{"formula": "VWN2", "sg": "Pmm2, No. 25", "case": "+2.4% (001) biaxial strain", "xc": "SevenNet-l3i5 (machine-learned potential)", "elastic strain energy [meV/atom]": 19.86, "mean in-plane normal stress in the tension-positive convention [GPa]": 13.05}
{"formula": "La2YLuO6", "sg": "P3m1, No. 156", "case": "P3m1 ordered phase, 10% dissimilar pairs", "xc": "DFT (PBE)", "E − E(P3m1 order, 20% unlike pairs) [meV/atom]": -8.764}
{"formula": "TmMg", "sg": "Pm-3m, No. 221", "experiment": "volume 26.35 Å³/atom (diffraction)", "xc": "PBE+D3+U", "atomic volume [Å³/atom]": 27.7}
{"formula": "HfZrTi2S8", "sg": "P3m1", "case": "+4.5% biaxial strain in the (0001) plane", "xc": "PET-MAD-S 1.6+D3(BJ) (machine-learned potential)", "elastic strain energy [meV/atom]": 39.70, "mean in-plane normal stress in the tension-positive convention [GPa]": 6.281}
{"formula": "ordered Sn0.375Si0.625", "sg": "Pm, No. 6", "case": "at the lattice parameters of Ge3Si5", "xc": "DFT (PBE)", "average nearest-neighbour interatomic distance [Å]": 2.445, "mean distance d_avg of the 4 nearest atoms from the Sn site [Å]": 2.784}
{"formula": "LiFe2ZnAs2", "sg": "Pmma, No. 51", "case": "-1% (001) biaxial strain", "xc": "DFT (PBEsol)", "atomic volume [Å³/atom]": 13.8}
{"formula": "La2TiBiO6", "sg": "P4/mmm, No. 123", "case": "P = 5 GPa", "xc": "DFT (PBEsol)", "lattice constant a [Å]": 4.155, "cell length c [Å]": 8.130, "crystallographic density Dx [g/cm^3]": 7.461, "average nearest-neighbour interatomic distance [Å]": 2.137, "mean distance d_avg of the 6 nearest atoms from the Bi site [Å]": 2.125}
{"formula": "La3Mn4Si6", "sg": "P-3m1, No. 164", "xc": "DFT (PBE)", "net magnetization [μ_B/atom]": 0.64}
{"formula": "h-BN", "sg": "P63/mmc", "case": "+2.25% shear strain between [11-20] and [1-100]", "xc": "GFN1-xTB (tight binding)", "elastic strain energy [meV/atom]": 4.374, "shearing stress [GPa]": 6.789}
{"formula": "Ba2YPaO6", "sg": "Fm-3m", "xc": "r2SCAN meta-GGA", "calculated lowest direct band-gap energy E_dir [eV]": 3.928}
{"formula": "Mn6PtNi5", "sg": "P2/m, No. 10", "case": "-3.6% (010) biaxial strain", "xc": "DFT (PBEsol)", "DOS within ~0.4 eV of EF [states/eV per atom]": 0.724, "spin polarization around the Fermi energy [%]": -29.49, "maximum spin magnetic moment on a single atom [μ_B]": 3.521}
{"formula": "β-SnF2", "case": "[100] axis strained uniaxially by +1%", "xc": "rev-vdW-DF2", "calculated band-gap energy [eV]": 3.39}
{"formula": "CaY2CrO6", "sg": "R-3", "case": "at 4 GPa", "xc": "DFT (PBEsol)", "net magnetization [μ_B/atom]": 0.20}
{"formula": "ordered GaSe0.625S0.375", "sg": "P3m1, No. 156", "case": "+1% (0001) biaxial strain", "xc": "r²SCAN+D3(BJ)", "lattice constant a [Å]": 3.726, "cell length c [Å]": 31.63, "crystallographic density Dx [g/cm^3]": 4.580, "average nearest-neighbour interatomic distance [Å]": 2.413, "shortest bond length from Se to its first coordination sphere [Å]": 2.447, "longest Se bond length in the first coordination shell [Å]": 2.448}
{"formula": "Rb2Pd3Te4", "sg": "Fddd, No. 70", "case": "[100] axis strained uniaxially by +2%", "xc": "MACE-MPA-0 (machine-learned potential)", "atomic volume [Å³/atom]": 32.1}
{"formula": "CaGa4O7", "sg": "C2/c, No. 15", "case": "-1% (001) biaxial strain", "experiment": "unstrained CaGa4O7 (C2/c): volume 13.36 Å³/atom (diffraction)", "xc": "PET-OMAD-S+D3(BJ) (machine-learned potential)", "atomic volume [Å³/atom]": 13.1}
{"formula": "ordered Sn0.125Ge0.125Si0.75", "sg": "R3m, No. 160", "xc": "SevenNet-0 (machine-learned potential)", "atomic volume [Å³/atom]": 22.2}
{"formula": "Fe2PSe5", "sg": "Imma, No. 74", "xc": "r2SCAN meta-GGA", "remark": "doubtful: the cell isn't fully relaxed", "calculated band-gap energy [eV]": 0.00}
{"formula": "zinc-blende ZnSe", "sg": "F-43m, No. 216", "case": "-1% (111) biaxial strain", "experiment": "unstrained ZnSe (F-43m): volume 22.55 Å³/atom (diffraction)", "xc": "SevenNet-0 (machine-learned potential)", "atomic volume [Å³/atom]": 23.3}
{"formula": "ordered In0.5Ga0.5AlO3", "sg": "Cm, No. 8", "xc": "DFT-LDA", "electron effective mass m* [m0]": 0.32}
{"formula": "BaZrO3", "sg": "I4/mcm, No. 140", "case": "uniaxial [001] strain of -1.5%, laterally clamped", "xc": "SevenNet-0 (machine-learned potential)", "elastic strain energy [meV/atom]": 3.250, "stress along the uniaxial loading direction (positive for tension) [GPa]": -4.648}
{"formula": "ordered W0.5Mo0.5Te2", "sg": "P-6m2, No. 187", "xc": "rev-vdW-DF2", "ΔEf [eV per atom]": -0.15}
{"formula": "Li2CuClBr2", "sg": "P3m1", "xc": "DFT-LDA", "atomic volume [Å³/atom]": 17.6}
{"formula": "cubic KNbO3", "xc": "DFT (PBE)", "calculated lowest direct band-gap energy E_dir [eV]": 2.188}
{"formula": "L12 Au3Ni", "case": "P = 4 GPa", "xc": "r2SCAN meta-GGA", "remark": "doubtful", "DOS within ~0.2 eV of EF [states/eV per atom]": 0.553}
{"formula": "ordered In0.75Ga0.25As0.5Sb0.5", "sg": "P-4m2, No. 115", "xc": "WC", "remark": "doubtful: it includes the strain energy of another functional's geometry", "ΔEf [eV per atom]": -0.13}
{"formula": "Zr2InC MAX phase", "case": "+1% (0001) biaxial strain", "xc": "DFT-LDA", "atomic volume [Å³/atom]": 17.6}
{"formula": "BeZnO2", "sg": "P3m1, No. 156", "case": "+1.5% (0001) biaxial strain", "xc": "DFT (PBE)", "strain perpendicular to the (0001) plane [%]": -0.779}
{"formula": "ZrBr4", "sg": "P2/c, No. 13", "case": "at the lattice parameters of ZrCl4", "xc": "HSE06@PBE", "calculated band-gap energy [eV]": 3.57}
{"formula": "Cu2ScAlO4", "sg": "C2/m, No. 12", "case": "uniaxial [010] strain of +1%, laterally clamped", "xc": "r2SCAN meta-GGA", "electron effective mass m* [m0]": 0.66}
{"formula": "Sr2SnZrO6", "sg": "Fm-3m, No. 225", "xc": "DFT (PBEsol)", "ΔEf [eV per atom]": -2.84}
{"formula": "Pb4SeTe3", "sg": "P4/mmm", "xc": "r2SCAN meta-GGA", "crystallographic density Dx [g/cm^3]": 7.973, "average nearest-neighbour interatomic distance [Å]": 3.180, "lattice constant a [Å]": 4.562, "cell length c [Å]": 12.91, "mean distance d_avg of the 6 nearest atoms from the Pb site [Å]": 3.227}